crystal & space group & case & lab value & theory & remark & result \\
\hline
brucite-type H2NiO2 & - & biaxial ε_∥ = +1.5%, (0001) plane & unstrained H2NiO2 (P-3m1): volume 7.80 Å³/atom (293 K, diffraction) & LDA+U & - & mean atomic volume 7.2 Å³ per atom \\
ordered HfSn0.5Ge0.5O4 & Immm & biaxial ε_∥ = -1.6%, (001) plane & - & r2SCAN+rVV10 & - & m_e* 0.39 mₑ \\
Al1 B1 P2 & Pm & +1% uniaxial strain parallel to [001] & - & mBJ & - & m_e* 0.44 mₑ \\
V4Zn5 & I4/mmm & -1.6% biaxial strain in the (001) plane & - & DFT-LDA & - & electronic density of states near the Fermi level (within about 0.2 eV) 0.687 states/eV per atom; energy difference ΔE with respect to the unstrained lattice 3.084 meV per atom; average in-plane stress (σ_xx + σ_yy)/2 (tensile > 0) -2.312 GPa \\
Ga2 Ge2 Li1 Mg1 & P3m1 & - & - & r²SCAN & doubtful: it includes the strain energy of another functional's geometry & E_f -0.14 eV/atom \\
Ca1 Cd1 F4 & Cmmm & - & - & PBE0 & - & theoretical direct band gap 7.445 eV \\
RuCuAl4 & I422 & +0.5% uniaxial strain along [110] & - & GGA-PBE & - & lattice parameter a 6.009 angstrom; cell parameter along the c axis 5.166 angstrom; density 4.853 g/cm³; average nearest-neighbor distance 2.570 angstrom; smallest first-neighbour distance of copper 2.567 angstrom; maximum first-shell bond length around copper 2.583 angstrom \\
Hf1 Mo2 N4 W1 & P2/m & - & - & DFT-LDA & - & theoretical VBM–CBM gap 0.00 eV \\
As1 I1 Zn2 & P-6m2 & under 0.5 GPa & - & GGA-PBEsol & - & N(E_F) 0.202 states/eV per atom; average Fermi velocity 5.968 10⁵ m/s \\
Fe1 Mn2 Ni1 & P2/m & - & - & MEAM (force field) & - & mean atomic volume 11.9 Å³ per atom \\
ordered NiP0.5As0.5 & C2/m & - & - & GGA-PBE & - & N(E_F) 0.434 states/eV per atom \\
Ga1 Mg1 O4 Sc1 & R3m & +3% uniaxial strain parallel to [0001] & - & PET-OMat-S (machine-learned potential) & - & energy difference ΔE with respect to the unstrained lattice 5.265 meV per atom; uniaxial normal stress (compression negative) 4.788 GPa \\
Ru4Ge3Sn & R3 & +1.6% biaxial strain in the (0001) plane & - & vdW-DF-cx & - & energy difference ΔE with respect to the unstrained lattice 7.572 meV per atom; average in-plane stress (σ_xx + σ_yy)/2 (tensile > 0) 4.897 GPa \\
cubic PbTiO3 & Pm-3m & - & PbTiO3 (P4mm): volume 12.62 Å³/atom (298 K, diffraction) & GGA-PBE & - & mean atomic volume 12.5 Å³ per atom \\
LaZn & Pm-3m & - & - & PET-OMAD-S (machine-learned potential) & - & stiffness matrix element C11 45.09 GPa; stiffness matrix element C12 53.06 GPa; stiffness matrix element C44 29.65 GPa \\
Ga1 N5 Y4 & R-3m & - & - & PET-MAD-S 1.6 (machine-learned potential) & without LO-TO splitting & highest optical phonon frequency at Γ 583 1/cm \\
Ga3PAs2 & P3m1 & - & - & GGA-PBEsol & - & m_e* 0.06 mₑ \\
AgIn & P4/mmm & - & - & PET-OMat-S (machine-learned potential) & - & mean atomic volume 21.0 Å³ per atom \\
Al2 Mg3 O6 & R3m & biaxial ε_∥ = -0.8%, (0001) plane & - & PBE+D3 & - & theoretical direct band gap 3.748 eV \\
double perovskite Cs2AgInF6 & Fm-3m & - & - & GGA-PBEsol & doubtful & transverse sound velocity v_t of the polycrystalline aggregate 1.593 km/s; Debye temperature derived from elastic moduli 202.9 K \\
ordered AlSe0.5S0.5 & P-3m1 & - & - & PET-OMAD-S+D3(BJ) (machine-learned potential) & without LO-TO splitting & highest optical phonon frequency at Γ 479 1/cm \\
C5 Ge2 Si5 & P3m1 & under 1 GPa & - & GGA-PBEsol & - & mean atomic volume 12.2 Å³ per atom \\
MgSb2O6 & P42/mnm & - & - & GGA-PBE & doubtful & low-frequency dielectric constant 11.1 \\
ordered CdS0.8Te0.2 & R3m & - & - & GGA-PBEsol & - & E_f -0.54 eV/atom \\